Calculated properties

According to HSE06+D3, a sheet of ScBiTe3 [R3m] (1 layer) has an average nearest-neighbor distance of 2.956 angstrom, a geometric thickness (center to center of the outermost atoms) of 7.152 angstrom and a unit-cell parameter a of 4.254 angstrom.

According to GGA-PBEsol, rhombohedral RuVTe3 [R-3, rhombohedral] has an elastic stiffness constant C13 of 65.21 GPa, an elastic stiffness constant C33 of 102.1 GPa, an elastic stiffness constant C44 of 60.61 GPa, a highest Gamma-point phonon wavenumber of the calculated cell of 238.4 cm⁻¹, a largest local spin magnetic moment μ_spin of 2.010 Bohr magnetons and a VRH Poisson's ratio of 0.309.

According to HSE06 hybrid DFT, a lithium-for-magnesium substitution (Li_Mg) in orthorhombic Ag2MgTeSe4 [Imma, orthorhombic] (substituted fraction x = 1/4) has a ΔE_sub of 1.16 eV.

According to GGA-PBEsol, a (100) surface slab of MoTa3 (approx. thickness: 9 Å, orientation: {110} (parent cubic basis)) has a unit-cell parameter a of 4.547 angstrom, a lattice parameter b of 6.518 angstrom, an average nearest-neighbor distance of 2.702 angstrom and a geometric thickness (center to center of the outermost atoms) of 6.701 angstrom.

According to r2SCAN+SOC, the (001) surface of rock-salt InSe [Fm-3m] (8.7 Å film) has a workfunction of 4.33 eV. As measured, InSe (R3m) has a work function of 4.5 eV ((001) face, XPS secondary-electron cutoff).

According to PET-OMat-S (machine-learned potential), monoclinic RuAsSe [P21, monoclinic] has a lowest Γ-point phonon frequency excluding acoustic modes (imaginary reported as negative) of 107.2 cm⁻¹.

At the r2SCAN meta-GGA level, a germanium-for-gallium substitution (Ge_Ga) in rhombohedral GaZnAsS [R3m, rhombohedral] (substituted fraction x = 1/13) shows a unit-cell parameter a of 3.922 angstrom, a c-axis length of 19.27 angstrom, an avg. dopant–NN distance (4 neighbors) of 2.444 angstrom and a relative change in mean atomic volume of 0.614 %.

At the r2SCAN-L level, tetragonal Zn3Au4Mn [P4/mmm, tetragonal] (remark: not the ground state) shows a net magnetic moment μ of 0.52 μ_B/atom.

According to GGA-PBEsol, a neutral copper antisite on the palladium site (Cu_Pd) in orthorhombic Cu2PdLa5 [Fmmm, orthorhombic] (periodic cell with 32 atoms) has a near-Fermi-level density of states (DOS, window half-width ≈ 0.4 eV) of 1.261 states/eV per atom.

At the HSE06 hybrid DFT level, triclinic Sn2SiGe3Se12 [P1, triclinic] shows an average volume per atom of 29.3 A^3/atom.

At the HSE06 hybrid DFT level, orthorhombic Ti5GeSi2 [Ama2, orthorhombic] shows a near-Fermi-level density of states (DOS, window half-width ≈ 0.4 eV) of 0.420 states/eV per atom.

According to r2SCAN+D4, the (0001) surface plane of rhombohedral Cu3Si2 [R-3m, rhombohedral] (slab thickness = 9.8 Å) has a surface energy per unit area of 2.06 J/m².

According to HSE03, an indium-for-zirconium substitution (In_Zr) (6-fold site) in orthorhombic Zr3Ge2SiN8 [Imm2, orthorhombic] (substituted fraction x = 1/6) (remark: doubtful) has a computed largest energy gap near the Fermi level of 1.336 eV, a net magnetic moment of the simulation cell (spin only) of 0.500 Bohr magnetons and a largest local spin magnetic moment μ_spin of 0.119 Bohr magnetons.

According to HSE06+D3(BJ), a germanium-for-antimony substitution (Ge_Sb) (3-fold site) in orthorhombic Sb2S3 (substituted fraction x = 1/16) has a computed occupied-unoccupied gap of 0.914 eV, a net magnetic moment of the simulation cell (spin only) of 1 Bohr magnetons and a largest local spin magnetic moment μ_spin of 0.266 Bohr magnetons.

According to GGA-PBEsol, a neutral rhodium antisite on the gallium site (Rh_Ga) (next to 4 Fe and 8 Rh) in tetragonal Ga2AuRh4Fe [P4/mmm, tetragonal] (periodic cell with 32 atoms) has a near-Fermi-level density of states (DOS, window half-width ≈ 0.4 eV) of 0.828 states/eV per atom, a near-EF spin polarization of 9.33 % and a largest local spin magnetic moment μ_spin of 3.103 Bohr magnetons.

According to r2SCAN meta-GGA, the (010) surface plane of monoclinic SnSe3 [P21/m, monoclinic] (slab thickness = 8.2 Å) has a VBM depth below vacuum of 5.33 eV.